Task: estimate the HSE06 result for A15 Fe [Pm-3n, No. 223].
Answer: elastic stiffness constant C44 24.05 GPa, largest atomic spin magnetic moment 3.164 μB, Poisson's ratio νH in the Hill approximation 0.353, polycrystalline longitudinal elastic wave velocity vl 5.364 km s⁻¹, vt (polycrystal) 2.559 km s⁻¹ and θD from the mean sound velocity 366.9 K
As measured, Fe (856-layer polytype, Im-3m) has a Debye temperature of 455 K (calorimetric, from temperature where cv = 2.856R). As measured, Fe (Im-3m) has a longitudinal speed of sound of 5.85 km/s (293 K, isotropic solid) and a transverse speed of sound of 3.26 km/s. As measured, Fe (fcc, Fm-3m) has an ordered moment of 0.7 μB (for Fe, metastable fcc phase). As measured, Fe (α) has a Poisson's ratio of 0.29 (298 K, isotropic solid).

Q: What does SevenNet-0 (machine-learned potential) give for K2CdH4 [I4/mmm, No. 139] (in the unit cell of K2MgH4)?
A: The elastic stiffness constant C44 is 20.42 GPa, the Poisson's ratio νH in the Hill approximation is 0.267, the polycrystalline longitudinal elastic wave velocity vl is 4.176 km s⁻¹, the vt (polycrystal) is 2.355 km s⁻¹ and the θD from the mean sound velocity is 309.8 K.

Task: estimate the PET-OMat-S (machine-learned potential) result for Pt5AuP [P4/mmm, No. 123].
Answer: elastic stiffness constant C44 33.34 GPa, Poisson's ratio νH in the Hill approximation 0.407, polycrystalline longitudinal elastic wave velocity vl 3.794 km s⁻¹, vt (polycrystal) 1.499 km s⁻¹ and θD from the mean sound velocity 201.2 K

Task: estimate the MACE-MPA-0 (machine-learned potential) result for SrPbSSe [R3m, No. 160].
Answer: elastic stiffness constant C44 33.36 GPa, Poisson's ratio νH in the Hill approximation 0.252, polycrystalline longitudinal elastic wave velocity vl 3.642 km s⁻¹, vt (polycrystal) 2.097 km s⁻¹ and θD from the mean sound velocity 225.1 K

Q: What does MACE-MPA-0 (machine-learned potential) give for Pr2O2Te [P-3m1, No. 164]?
A: The elastic stiffness constant C44 is 44.78 GPa, the Poisson's ratio νH in the Hill approximation is 0.285, the polycrystalline longitudinal elastic wave velocity vl is 4.411 km s⁻¹, the vt (polycrystal) is 2.417 km s⁻¹ and the θD from the mean sound velocity is 285.6 K.

Q: What does PET-OMat-S (machine-learned potential) give for HgInPTe [R3m]?
A: The elastic stiffness constant C44 is 12.09 GPa, the Poisson's ratio νH in the Hill approximation is 0.320, the polycrystalline longitudinal elastic wave velocity vl is 3.204 km s⁻¹, the vt (polycrystal) is 1.649 km s⁻¹ and the θD from the mean sound velocity is 174.7 K.

Task: estimate the MACE-MPA-0 (machine-learned potential) result for BaMgO2 [P4/mmm, No. 123].
Answer: elastic stiffness constant C44 54.62 GPa, Poisson's ratio νH in the Hill approximation 0.255, polycrystalline longitudinal elastic wave velocity vl 5.839 km s⁻¹, vt (polycrystal) 3.347 km s⁻¹ and θD from the mean sound velocity 428.2 K

Q: What does SevenNet-0 (machine-learned potential) give for Pt5Pd3 [R-3m, No. 166]?
A: The elastic stiffness constant C44 is 42.83 GPa, the Poisson's ratio νH in the Hill approximation is 0.390, the polycrystalline longitudinal elastic wave velocity vl is 3.992 km s⁻¹, the vt (polycrystal) is 1.694 km s⁻¹ and the θD from the mean sound velocity is 228.2 K.

Task: estimate the rVV10 result for C4H12Br2CuN20 [P4nc, No. 104] (in the unit cell of C4H12Cl2CuN20).
Answer: elastic stiffness constant C44 8.53 GPa, largest atomic spin magnetic moment 0.635 μB, Poisson's ratio νH in the Hill approximation 0.357, polycrystalline longitudinal elastic wave velocity vl 4.269 km s⁻¹, vt (polycrystal) 2.012 km s⁻¹ and θD from the mean sound velocity 311.9 K

Task: estimate the MACE-MPA-0 (machine-learned potential) result for Sr3Ga2O6 [I4/mmm, No. 139].
Answer: elastic stiffness constant C44 54.53 GPa and Poisson's ratio νH in the Hill approximation 0.295

Task: estimate the MACE-MPA-0 (machine-learned potential) result for SrZnOTe [P6_3mc, No. 186].
Answer: elastic stiffness constant C44 15.61 GPa, Poisson's ratio νH in the Hill approximation 0.292, polycrystalline longitudinal elastic wave velocity vl 3.679 km s⁻¹, vt (polycrystal) 1.996 km s⁻¹ and θD from the mean sound velocity 229.8 K

Q: What does PET-OMat-S (machine-learned potential) give for Ni3Al [I4/mmm, No. 139]?
A: The elastic stiffness constant C44 is 125.0 GPa, the Poisson's ratio νH in the Hill approximation is 0.322, the polycrystalline longitudinal elastic wave velocity vl is 6.111 km s⁻¹, the vt (polycrystal) is 3.133 km s⁻¹ and the θD from the mean sound velocity is 465.9 K.
In the lab, Ni3Al (Pm-3m) shows a Debye temperature of 462 K (from elastic constants, from measured elastic constants). In the lab, Ni3Al (cubic L12, Pm-3m) shows a Poisson's ratio of 0.305 (ceramic, 300 K).

Q: What does PET-OMat-S (machine-learned potential) give for Ni2Mo2Si3Ge [P4mm, No. 99]?
A: The elastic stiffness constant C44 is 41.34 GPa, the Poisson's ratio νH in the Hill approximation is 0.401, the polycrystalline longitudinal elastic wave velocity vl is 5.423 km s⁻¹, the vt (polycrystal) is 2.207 km s⁻¹ and the θD from the mean sound velocity is 314.9 K.

Task: estimate the MACE-MPA-0 (machine-learned potential) result for MoCo2Ti [I4/mmm].
Answer: elastic stiffness constant C44 59.14 GPa, Poisson's ratio νH in the Hill approximation 0.360, polycrystalline longitudinal elastic wave velocity vl 5.702 km s⁻¹, vt (polycrystal) 2.668 km s⁻¹ and θD from the mean sound velocity 379.7 K

Task: estimate the SOGGA result for SrMg2La [Fm-3m].
Answer: elastic stiffness constant C44 29.99 GPa, Poisson's ratio νH in the Hill approximation 0.239, polycrystalline longitudinal elastic wave velocity vl 3.872 km s⁻¹, vt (polycrystal) 2.268 km s⁻¹ and θD from the mean sound velocity 235.2 K

Task: estimate the CHGNet 0.3.0 (machine-learned potential) result for Y2Pd2In [P4/mbm, No. 127] (in the unit cell of Np2Pd2In) (remark: doubtful: it relaxed to a cell whose proportions differ from the given one's by over 8%).
Answer: elastic stiffness constant C44 9.76 GPa, Poisson's ratio νH in the Hill approximation 0.440, polycrystalline longitudinal elastic wave velocity vl 3.449 km s⁻¹, vt (polycrystal) 1.129 km s⁻¹ and θD from the mean sound velocity 135.1 K